| Formula | Space group | measured | Method | Remark | Formation energy [eV/atom] |
|---|---|---|---|---|---|
| scandium orthotantalate | P-1, No. 2 | - | SevenNet-l3i5 (machine-learned potential) | - | -3.17 |
| Co3Ag3Sn2 | R3m, No. 160 | - | MACE-MPA-0 (machine-learned potential) | - | 0.25 |
| GaAlNP | P-6m2, No. 187 | - | DFT (PBE) | - | 0.06 |
| delafossite copper indium oxide | - | - | SevenNet-l3i5 (machine-learned potential) | - | -1.15 |
| rubidium cadmium trichloride | P63mc, No. 186 | RbCdCl3 (Pnma): formation enthalpy = -856.3 kJ/mol (by solution calorimetry) | PET-OMAD-S+D3(BJ) (machine-learned potential) | - | -1.57 |
| ordered Ge0.75Sn0.25 | P3m1, No. 156 | - | MACE-MPA-0 (machine-learned potential) | - | 0.04 |
| silver gallate | I-42d, No. 122 | - | PBE+D3(BJ) | doubtful: it includes the strain energy of another functional's geometry | -1.13 |
| Ni3Cu3Sn2 | Pmm2, No. 25 | - | RPBE | doubtful: it includes the strain energy of another functional's geometry | 0.00 |